DFT results

Within r²SCAN+rVV10, the (100) surface of SrInAlTe4 (P4/nbm) (12.4 Å film) is found to have a valence band maximum below the vacuum level of 5.8 eV.
Ca<sub>3</sub>Y (P4/nmm) was studied in LDA, where its mean density of states in a window of roughly ±0.4 eV centred on E<sub>F</sub> equals 1.239 states/eV per atom.
Within LDA, Nb<sub>3</sub>CoBi (P2<sub>1</sub>/m) is found to have a mean density of states in a window of roughly ±0.4 eV centred on E<sub>F</sub> of 0.820 states/eV per atom.
A (001) slab of CrFe<sub>2</sub>Pd<sub>8</sub> (C2/m) (11.6 Å thick film) was studied in PBEsol (remark: not the ground state), where its γ<sub>surf</sub> equals 2.0 J/m².
An Ir atom occupying a Co lattice site (Ir<sub>Co</sub>) in MnCoGa<sub>2</sub> (P4/mmm) (1/8 substitution) was studied in PBEsol, where its mean density of states in a window of roughly ±0.4 eV centred on E<sub>F</sub> equals 0.527 states/eV per atom, its spin polarisation in the vicinity of the Fermi level equals -17.54 %, its net spin magnetic moment per cell equals 18.41 μB and its maximum local spin moment equals 2.469 μB.
A (100) slab of Y<sub>4</sub>SiSe<sub>3</sub> (I4/mmm) (5.7 Å thick film) was studied in HSE06, where its electron work function equals 3.0 eV.
Within PBEsol, a (100)-oriented slab of Sc<sub>2</sub>PdSi<sub>2</sub> (roughly 13 angstroms thick, using the ordered phase's crystallographic axes, outermost scandium atoms replaced by magnesium) is found to have an electron work function of 4.1 eV.
A Se atom occupying an I lattice site (Se<sub>I</sub>) in a sheet of CaTlTeI (1/9 substitution) was studied in LDA (remark: doubtful: it includes the strain energy of another functional's geometry), where its substitution energy equals 2.3 eV.
An Al atom occupying a Zn lattice site (Al<sub>Zn</sub>) in ordered Hf<sub>0.5</sub>Zr<sub>0.5</sub>Zn<sub>2</sub> (F-43m) (1/16 substitution) was studied in rev-vdW-DF2 (remark: doubtful: it includes the strain energy of another functional's geometry), where its substitution energy equals -0.5 eV.
CrRu<sub>3</sub> (Pmmn) was studied in HSE06 (remark: doubtful: it includes the strain energy of another functional's geometry), where its heat of formation equals 0.3 eV per atom.
Within vdW-DF-C09, the (100) facet of YMn2Si2 (yttrium manganese silicide) (I4/mmm, tetragonal) (slab thickness = 5.8 Å) is found to have an electron work function of 3.9 eV.
A (10-10) slab of Sc<sub>3</sub>RuAl<sub>3</sub>Sn<sub>2</sub> (P-62m) (18.0 Å thick film) was studied in r2SCAN, where its average nearest-neighbor distance equals 2.684 angstrom, its height difference between the highest and lowest nuclei in the film equals 16.48 angstrom and its separation of the closest pair of atoms equals 2.571 angstrom.
La<sub>2</sub>CuZn<sub>4</sub>Al<sub>3</sub> (P-4m2) was studied in PET-OMat-S (machine-learned potential), where its bulk modulus B<sub>0</sub> equals 71 GPa.
The (100) surface of FrAuI2Cl (I4/mmm) (16.2 Å film) was studied in HSE06, where its γ<sub>surf</sub> equals 0.1 J/m².
ScCu<sub>2</sub>AlGa<sub>2</sub> (Cccm) was studied in PET-OMat-S (machine-learned potential) (remark: doubtful: the cell and its end members may not have kept one structure), where its mixing enthalpy with respect to P6/mmm ScCu<sub>2</sub>Al<sub>3</sub> and P6/mmm ScCu<sub>2</sub>Ga<sub>3</sub> equals -12.94 meV per atom.
A (100) slab of Au<sub>3</sub>GeSb (P-1) (8.5 Å thick film) was studied in MS-PBEl (remark: doubtful: it includes the strain energy of another functional's geometry), where its γ<sub>surf</sub> equals 0.5 J/m².
Within OFR2, a neutral Sc monovacancy (V<sub>Sc</sub>) in ScRu<sub>2</sub>P<sub>2</sub> (I4/mmm) (25 atoms per supercell, pure elements as reference) (remark: doubtful: it includes the strain energy of another functional's geometry) is found to have an E<sub>form</sub> of 2.9 eV.
Within PBEsol, a (100) slab of matlockite-type BaFI (9.2 Å thick film) is found to have a valence band maximum below the vacuum level of 5.2 eV.
Within HISS+SOC, Nb3Rh (Fm-3m) is found to have a calculated band gap of 0.0 eV. When Nb3Rh (Pm-3n) is measured, the band gap is 0 eV (a metal, no gap).
Within PBEsol, a (11-20) slab of Cd<sub>3</sub>Hg<sub>2</sub>STe<sub>4</sub> (R3m) (9.0 Å thick film) is found to have a valence band maximum below the vacuum level of 5.2 eV.
Within r2SCAN, LaAuO3 (P21/m) is found to have a V/N of 16 A^3/atom. Measurements on LaAuO3 (Pbcm) find a volume of 15.02 Å³/atom (diffraction).
Within r²SCAN+rVV10, the (0001) surface of Mg3Pd4Al2 (P-3m1) (8.4 Å film) (remark: doubtful: it includes the strain energy of another functional's geometry) is found to have a γ<sub>surf</sub> of 1.1 J/m².
Within r²SCAN+rVV10, MgZnSi<sub>2</sub>O<sub>6</sub> (C2/c) is found to have an electron band mass of 0.47 m₀.
A Bi atom occupying a Mg lattice site (Bi<sub>Mg</sub>) (site 3 of 3) in Mg<sub>3</sub>Cd<sub>3</sub>S<sub>5</sub>Se (Pm) (1/6 substitution) was studied in PBEsol (remark: doubtful: the moment doesn't fit the electron count, so bands are partly filled on this k-mesh), where its net spin magnetic moment per cell equals 0.778 μB and its maximum local spin moment equals 0.194 μB.
Within r2SCAN, the (001) surface of BiAlO3 (Pcca) (9.8 Å film) is found to have a conduction band minimum below the vacuum level of 3.4 eV.
Within r2SCAN, a S atom occupying an O lattice site (S<sub>O</sub>) (10-fold site) in SrUO<sub>4</sub> (R-3m) (x_S = 3.57%) is found to have a calculated max. energy gap near E<sub>F</sub> of 1.902 eV and a calculated E<sub>LUMO</sub> − E<sub>HOMO</sub> of 1.902 eV.
Within MACE-MPA-0 (machine-learned potential), a neutral Co-on-Ru antisite (next to 6 Co, 2 Ru, 2 Ti and 2 W) in TiWRu3Co3 (P-4m2) (32-atom cell, from the pure elements) is found to have an E<sub>form</sub> of 0.0 eV.
BaCaCdPBi (Cmc2<sub>1</sub>) was studied in HSE06, where its heat of formation equals -0.9 eV per atom.
Within AM05, Mo<sub>8</sub>CP<sub>3</sub> (P422) is found to have a mean density of states in a window of roughly ±0.4 eV centred on E<sub>F</sub> of 0.705 states/eV per atom.
The (110) surface of LaScGa2 (Fm-3m) (10.0 Å film) was studied in HSE06, where its mean density of states in a window of roughly ±0.2 eV centred on E<sub>F</sub> equals 0.547 states/eV per atom.
Within mTASK, ZrPtGa (P-62m) is found to have a mean density of states in a window of roughly ±0.4 eV centred on E<sub>F</sub> of 0.252 states/eV per atom.
A Pb atom occupying an Al lattice site (Pb<sub>Al</sub>) in ZnCrAlS<sub>4</sub> (Imma) (1/4 substitution) was studied in r2SCAN (remark: doubtful: the moment doesn't fit the electron count, so bands are partly filled on this k-mesh), where its net spin magnetic moment per cell equals 11.11 μB and its maximum local spin moment equals 2.825 μB.